With hybrid DFT (HSE06), we obtain for Y₂Sc₂GaN₅ (Immm) a mean atomic volume of 12 Å³ per atom.
With DFT (r2SCAN), we obtain for D023 Pd₃In (+2% [001] uniaxial strain) a mean atomic volume of 16 Å³ per atom.
With r2SCAN-L, we obtain for Mo₄InC₂As (P6̄m2) a mean atomic volume of 14 Å³ per atom.
Calculations on Ca₂LaSc (P4mm) with rMS-RPBEl yield a mean atomic volume of 38 Å³ per atom.
With DFT (r2SCAN), we obtain for VRu₃ (Pmm2) a mean atomic volume of 13 Å³ per atom.
With DFT (r2SCAN), we obtain for BeO₂ (Pa3̄) a mean atomic volume of 7 Å³ per atom.
Calculations on TiAl₃ (Pmmm) with DFT (LDA) yield a mean atomic volume of 16 Å³ per atom.
Calculations on RbVN₂ (Fd3̄m) with DFT (r2SCAN) yield a mean atomic volume of 17 Å³ per atom.
Calculations on Y₂ZnAl (Fm3̄m) with PET-OMAD-S (machine-learned potential) yield a mean atomic volume of 22 Å³ per atom.
With vdW-DF2, we obtain for BaZnCu (P6̄m2) a mean atomic volume of 30 Å³ per atom.
With DFT-PBEsol, we obtain for Fr₂MoAuI₆ (Fm3̄m) a mean atomic volume of 38 Å³ per atom.
Calculations on Bi3S3O2 (I4/mmm) (+1.6% biaxial strain in the (001) plane) with PET-OMat-S+D3(BJ) (machine-learned potential) yield a mean atomic volume of 21 Å³ per atom. Measurements on unstrained Bi3S3O2 (I4/mmm) find a volume of 20.31 Å³/atom (diffraction).
Calculations on Sc₃InN₄ (Pm3̄m) (at p = 2.5 GPa) with DFT-PBEsol yield a mean atomic volume of 11 Å³ per atom.
With hybrid DFT (HSE06), we obtain for Pb3SiGe4 (Pmm2) a mean atomic volume of 29 Å³ per atom.
With PET-OMat-S+D3(BJ) (machine-learned potential), we obtain for Cu₂CaGeTe₄ (I4̄2m) (-2.4% isotropic strain within the (100) plane) a mean atomic volume of 29 Å³ per atom.
Calculations on fluorite-type PtSn₂ (Fm3̄m) (+2.4% isotropic strain within the (110) plane) with hybrid DFT (HSE06) yield a mean atomic volume of 23 Å³ per atom. Experimentally, unstrained PtSn2 (Fm-3m) has a volume of 22.19 Å³/atom (diffraction).